DFT results

The (10-10) surface of Hf2S [P63/mmc] (11.6 Å film) was studied in DFT-PBEsol, where its ⟨d$_{NN}$⟩ equals 2.560 Å, its z$_{max}$ − z$_{min}$ of the slab's atomic positions equals 10.40 Å and its min. internuclear distance equals 2.502 Å. Within DFT (LDA), the (11$\bar{2}$0) ordered Ga$_{0.2}$Al$_{0.8}$As$_{0.6}$Sb$_{0.4}$ surface [R3m, No. 160] (film thickness 8.4 Å) is found to have an ionization potential of 5.1 eV. Within DFT-r2SCAN, the (110) NaCl-type CHf surface (film thickness 9.8 Å) (remark: doubtful: it includes the strain energy of another functional's geometry) is found to have a surface energy per unit area of 3.9 J/m². In the lab, CHf (phase not stated) shows a mean surface energy of 1.825 J/m² (1773 K, multiphase equilibrium). Within DFT (LDA), a 2D form of AsGa$_2$I [Cm, No. 8] (1L) (remark: doubtful: it includes the strain energy of another functional's geometry) is found to have a formation energy from the elements of -0.2 eV per atom. the (11$\bar{2}$0) CNNb$_2$ surface [R$\bar{3}$m, No. 166] (film thickness 6.3 Å) was studied in DFT-PBEsol, where its work function Φ equals 3.9 eV. Within revPBE, the (001) IrNbSi surface [Pnma, No. 62] (film thickness 14.5 Å) is found to have a work function Φ of 4.0 eV. Within DFT-PBEsol, the (11$\bar{2}$0) FeMnNi surface [P3m1, No. 156] (film thickness 3.7 Å) (remark: doubtful) is found to have a ⟨d$_{NN}$⟩ of 2.235 Å, a z$_{max}$ − z$_{min}$ of the slab's atomic positions of 2.310 Å and a min. internuclear distance of 2.122 Å. Within DFT-r2SCAN, a neutral Na vacancy (site 2 of 2) in NaO [P$\bar{6}$2m, No. 189] (36-atom host supercell, Na-rich regime) (remark: doubtful: it includes the strain energy of another functional's geometry) is found to have an E$_f$ of 2.9 eV. the (11$\bar{2}$0) ordered InAs$_{0.4}$Sb$_{0.6}$ surface [R3m, No. 160] (film thickness 9.0 Å) was studied in PET-OMat-S (machine-learned potential), where its surface energy per unit area equals 0.3 J/m². The (001) face of O$_2$V(R) (film thickness 7.0 Å) was studied in PET-OMat-S (machine-learned potential), where its surface energy per unit area equals 1.5 J/m². Within DFT-PBEsol, a (001)-oriented film of ClCs (t ≈ 14 Å, outermost Cs atoms replaced with Tl) is found to have an ionization potential of 6.2 eV. Within DFT-PBEsol, ordered Na$_{0.5}$Li$_{0.5}$VO$_3$ [C2/c, No. 15] (remark: doubtful: the cell and its end members may not have kept one structure) is found to have an alloy formation enthalpy from the C2/c parent compounds NaVO$_3$ and LiVO$_3$ of -6.646 meV/atom. Within DFT-r2SCAN, Hf substituting for Zr in ZrTi2N3 [P-3m1] (1 in 4) is found to have a cell parameter a of 3.088 Å, a cell parameter along the c axis of 7.519 Å, a mean dopant-site bond length (CN = 6) of 2.215 Å and a lattice volume change on a per-atom basis of -0.323 %. Within DFT-PBEsol, the (110) ordered Ge$_{0.75}$Sn$_{0.25}$ surface [C2/m, No. 12] (11.9-Å-thick slab passivated with hydrogen) is found to have a slab thickness between the outermost non-H nuclei of 12.09 Å and a minimum pair distance r$_{min}$ (H atoms omitted) of 2.449 Å. A neutral Cl vacancy (4-fold site) in Cl$_4$MnNa$_2$ [Pbam, No. 55] (simulation box of 28 atoms) was studied in DFT-PBEsol, where its net spin magnetization integrated over the cell equals 19 Bohr magnetons and its largest atomic spin magnetic moment equals 4.237 Bohr magnetons. Within SevenNet-0 (machine-learned potential), substitutional P on the O site (site 1 of 2) in ordered Hf$_{0.5}$Zr$_{0.5}$SiO$_4$ [I$\bar{4}$, No. 82] (1 out of 16) is found to have an energy of substitution of 7.8 eV. the (110) InP surface (film thickness 12.5 Å) was studied in vdW-DF2, where its electron affinity (EA) equals 4.2 eV. Measurements on it find an electron affinity of 4.4 eV ((110) face, derived from the photoelectric threshold). AlHf$_2$Zr [Pmm2, No. 25] was studied in revTPSS, where its density of states within about 0.4 eV of the Fermi energy equals 0.931 states/eV per atom. Within HSEsol, the (001) GeHfO$_4$ surface [P2/c, No. 13] (film thickness 7.4 Å) is found to have an electron affinity (EA) of 2.7 eV. The (110) surface of rock-salt LuS [Fm-3m] (7.5 Å film) was studied in WC, where its surface energy per unit area equals 1.3 J/m². Mo$_3$NbSe$_8$ [Pmm2, No. 25] was studied in DFT (LDA), where its volume per atom equals 20 Å³/atom. Within HSE06@PBE, ordered KTa$_{0.5}$Nb$_{0.5}$O$_3$ [Fm$\bar{3}$m, No. 225] is found to have a calculated E$_g$ of 3.7 eV. In experiments on KTa0.5Nb0.5O3 (alloy), the band gap is 3.6 eV. Within DFT-PBEsol, a neutral Si vacancy in HgPbPt$_{10}$Si$_2$ [Pmmm, No. 47] (28 atoms per supercell, pure elements as reference) is found to have an E$_f$ of 4.5 eV. Within DFT-PBE, the (010) Al$_2$GaP$_3$ surface [Cc, No. 9] (film thickness 5.8 Å) is found to have a surface energy per unit area of 0.9 J/m².